Compound, Symmetry, System, experiment, Theory, Volume [Å³ per atom]
HfVCSi, P4/mmm, -, -, PBE, 14.4
α-trimagnesium diantimonide, -, +1.5% biaxial strain in the (0001) plane, unstrained Mg3Sb2 (P-3m1): volume 26.18 Å³/atom (diffraction), r2SCAN, 26.8
zinc blende aluminium phosphide, -, -, -, GFN1-xTB (tight binding), 21.5
potassium tetrabromopalladate (K₂PdBr₄), P4/mmm, +3% uniaxial strain along [001], unstrained K2PdBr4 (P4/mmm): volume 33.79 Å³/atom (diffraction), SevenNet-l3i5 (machine-learned potential), 36.9